Computed values

Task: estimate the DFT-r2SCAN result for cubic Cu3CaTe4 [P-43m].
Answer: calculated VBM–CBM gap 0.0 eV

Task: estimate the BEEF-vdW result for monoclinic ordered SrSi0.25Ge0.75 [Cm].
Answer: calculated VBM–CBM gap 0.0 eV

As measured, ZnGeAs2 (chalcopyrite, I-42d) at ambient pressure has a band gap of 1.15 eV (at Γ).
Q: What does DFT (LDA) give for chalcopyrite ZnGeAs2 (2 GPa)?
A: The calculated VBM–CBM gap is 0.4 eV.

Q: What does r2SCAN+D3(BJ) give for In7GaTe3Se5 [P3m1] (+3% biaxial strain in the (0001) plane, other dimensions held)?
A: The calculated VBM–CBM gap is 0.2 eV.

Q: What does PBEsol+D3(BJ) give for monoclinic SrHOI [C2/m] (in the SrHOBr lattice)?
A: The calculated VBM–CBM gap is 4.3 eV.

Task: estimate the DFT-HSE06 result for YbBO3 [R-3c] (remark: 4f levels left out).
Answer: calculated VBM–CBM gap 7.2 eV

Task: estimate the AM05 result for rhombohedral NbVRu3Si2 [R3m] (+3% isotropic strain within the (0001) plane).
Answer: calculated VBM–CBM gap 0.0 eV

Q: What does HLE17 give for tetragonal GePbC [I-4m2]?
A: The calculated VBM–CBM gap is 0.0 eV.

Q: What does DFT-HSE06 give for tetragonal Rb2TlCl5 [I4mm]?
A: The calculated VBM–CBM gap is 3.5 eV.

In the lab, BiTaO4 (P-1) shows a band gap of 2.77 eV (powder, UV-visible diffuse reflectance).
Q: What does DFT-HSE06 give for orthorhombic BiTaO4 [Cmcm]?
A: The calculated VBM–CBM gap is 3.5 eV.

Experimentally, InSe (R3m) has a band gap of 1.25 eV (γ, single crystal, 298 K, PL peak energy, exfoliated multilayer flake about 20 nm thick, photoluminescence).
Task: estimate the GLLB-SC result for γ-InSe [R3m].
Answer: calculated VBM–CBM gap 1.1 eV

Task: estimate the vdW-DF-cx result for C6H6INO [P21] (at 0.5 GPa).
Answer: calculated VBM–CBM gap 3.2 eV

Task: estimate the DD-r2SCANH result for monoclinic C20H8S2 [P2_1/c] (4.5 GPa).
Answer: calculated VBM–CBM gap 2.9 eV

Q: What does DFT-HSE06 give for Ba6SnO8 [Fm-3m] (-1.5% biaxial strain in the (001) plane)?
A: The calculated VBM–CBM gap is 2.9 eV.

Task: estimate the DFT-PBEsol result for tetragonal Ca5Ga4Ge [P4/mmm] (in the Ca5Ga4Sn lattice).
Answer: calculated VBM–CBM gap 0.0 eV

Q: What does DFT-HSE06 give for monoclinic GaBr2 [Cm]?
A: The calculated VBM–CBM gap is 3.8 eV.

Task: estimate the HISS result for monoclinic Hf2ZrO [Cc] (+1% biaxial (001) strain at constant perpendicular cell length).
Answer: calculated VBM–CBM gap 0.0 eV

Q: What does DFT-HSE06 give for MnCo2InN [P4/mmm] (-1.6% uniaxial strain along [001])?
A: The calculated VBM–CBM gap is 0.0 eV.

Q: What does rSCAN give for cubic Mg2RuH6 [Fm-3m] (uniaxial strain ∥ [111]: -2%)?
A: The calculated VBM–CBM gap is 3.5 eV.

Task: estimate the DFT-PBEsol result for tetragonal NpOSe [P4/nmm] (uniaxial strain ∥ [100]: +1.6%) (remark: doubtful).
Answer: calculated VBM–CBM gap 0.0 eV

Task: estimate the DFT (LDA) result for orthorhombic SiS2 [Ibam].
Answer: calculated VBM–CBM gap 2.7 eV

Task: estimate the DFT-PBEsol result for tetragonal AgCu2VSe4 [P-42m].
Answer: calculated VBM–CBM gap 0.6 eV

Q: What does DFT-HSE06 give for monoclinic In2B4PSb5 [Cm]?
A: The calculated VBM–CBM gap is 0.0 eV.

In experiments on MnO2 (β, P42/mnm), the band gap is 0.26 eV.
Task: estimate the PBEsol+DMFT result for γ-MnO2 [C2/m] (remark: not the ground state).
Answer: calculated VBM–CBM gap 1.6 eV

In experiments on PbSnO3 (Fd-3m), the band gap is 2.8 eV (powder, UV-vis diffuse reflectance).
Q: What does DFT-PBEsol give for tetragonal PbSnO3 [P4mm]?
A: The calculated VBM–CBM gap is 1.2 eV.

Q: What does DFT-PBEsol give for LiYbTe2 [Imma] (remark: 4f levels left out)?
A: The calculated VBM–CBM gap is 0.3 eV.

Q: What does DFT-PBEsol give for cubic CaIn3 [Pm-3m]?
A: The calculated VBM–CBM gap is 0.0 eV.

Q: What does DD-PBE0 give for trigonal Be4CdS5 [P3m1]?
A: The calculated VBM–CBM gap is 2.4 eV.

Q: What does HSE03 give for orthorhombic Ru3Pt [Imm2] (in the Ru3Ni lattice)?
A: The calculated VBM–CBM gap is 0.0 eV.

Q: What does DFT-HSE06 give for cubic DyLi2Pb [Fm-3m]?
A: The calculated VBM–CBM gap is 0.0 eV.

Q: What does DFT-PBEsol give for Sc4PAsBi2 [Imma] (C2/m order with 62% unlike pairs)?
A: The calculated VBM–CBM gap is 0.0 eV.

Q: What does DFT (LDA) give for Cu4Si [I4/m] (+1% uniaxial strain along [110])?
A: The calculated VBM–CBM gap is 0.0 eV.